Calculated properties

Experimentally, Ba3PbO (Pm-3m) has a volume of 32.54 Å³/atom (diffraction). inverse perovskite Ba3PbO (Pm-3m) was studied in SevenNet-l3i5 (machine-learned potential), where its average volume per atom equals 34 Å^3/atom.
In5Sc3N8 (P-4) was studied in PBEsol, where its average volume per atom equals 15 Å^3/atom.
Within rev-vdW-DF2, PbZnO2 (R-3m) (remark: doubtful) is found to have an electronic DOS in a window of about ±0.2 eV centered on the Fermi energy of 0.033 states/eV per atom.
Within PBEsol, SnSi3O8 (C2) is found to have an a-axis length of 7.219 Å, a unit-cell edge length b of 7.181 Å, a unit-cell edge length c of 7.238 Å, a ρ_calc of 2.929 g/cm³, an average distance from each atom to its closest neighbor of 1.651 Å and a lattice parameter β (conventional cell) of 90.40 deg.
Within PBE, K4ZnBiAs (R3m) (ε_biax = +0.5% in the (10-10) plane) (remark: without LO-TO splitting) is found to have a maximum zone-center phonon frequency (no LO-TO splitting) of 284 cm-1.
Within PBE, Al2Ni3P (R-3m) is found to have an electronic DOS in a window of about ±0.2 eV centered on the Fermi energy of 0.395 states/eV per atom.
BaCaTi2O6 (P4/mmm) (ε_biax = -1.5% in the (001) plane) was studied in rigid-ion Morse (force field), where its average volume per atom equals 12 Å^3/atom.
In experiments on Ag2S (P21/c), the volume is 18.93 Å³/atom (diffraction). Ag2S (Fm-3m) was studied in MS2, where its average volume per atom equals 19 Å^3/atom.
GeBi2Se2Te2 (Imm2) was studied in r2SCAN, where its ρ_calc equals 6.731 g/cm³, its average distance from each atom to its closest neighbor equals 2.756 Å, its a-axis length equals 5.999 Å, its unit-cell edge length b equals 6.049 Å, its unit-cell edge length c equals 12.29 Å and its mean radius of the first coordination shell around the bismuth site equals 2.988 Å.
Within SevenNet-l3i5 (machine-learned potential), NaAlSiO4 (P63) is found to have a lowest zone-center optical phonon frequency (negative if imaginary) of -60.17 cm-1.
Within PBE+D3, Sr3SbCl3 (Pm-3m) is found to have an average ε∞ of 4.464, an isotropically averaged refractive index n(λ → ∞) of 2.113 and a double refraction (ne − no) of 0.000.
Within LDA, TiSiC2 (P3m1) (+1% biaxial strain in the (0001) plane) is found to have an a-axis length of 3.183 Å, a unit-cell edge length c of 15.68 Å, a ρ_calc of 3.620 g/cm³, an average distance from each atom to its closest neighbor of 1.923 Å, a smallest first-neighbour distance of titanium of 1.965 Å and a maximum first-shell bond length around titanium of 2.052 Å.